- BiRb₂Cs (No. 225): HSE06 hybrid DFT calculated band gap 0.92 eV
- Bi₃Sn₃Au₂Mg (No. 160): r2SCAN meta-GGA calculated band gap 0.00 eV
- ilmenite-type BiNaO₃: DD-r2SCANH with spin-orbit coupling calculated band gap 3.59 eV [measured: band gap 2.6 eV]
- Tl₂TeCl₄ (No. 123): r2SCAN+rVV10 calculated band gap 1.27 eV